We ran PET-OMat-S+D3(BJ) (machine-learned potential) on cassiterite (SnO2) and found that its volume is 12 Å³/atom. When it is measured, the volume is 11.91 Å³/atom (diffraction).
When rhombohedral InGa4AsP4 (R3m) is calculated with HSE06, the calculated band gap is 1.7 eV.
When MgB2O4 (Cccm) is calculated with HSE06, the volume is 8 Å³/atom.
We ran PBEsol on orthorhombic PbSn3Te2Se2 (Cmmm) and found that its volume is 29 Å³/atom.